Computed values

Calculations on sodium iridate (C2/m) (+0.75% uniaxial strain along [100]) with PBE yield a density of states within about 0.4 eV of the Fermi energy of 0.470 states/eV per atom, a spin polarization near the Fermi level of -42.16 %, a largest atomic spin magnetic moment of 0.608 μ_B, an elastic strain energy of 0.210 meV per atom and a stress along the uniaxial loading direction (positive for tension) of 1.081 GPa. Experimentally, unstrained Na2IrO3 (C2/m) has an ordered moment of 0.22 μB (single crystal, for Ir, single-crystal neutron diffraction).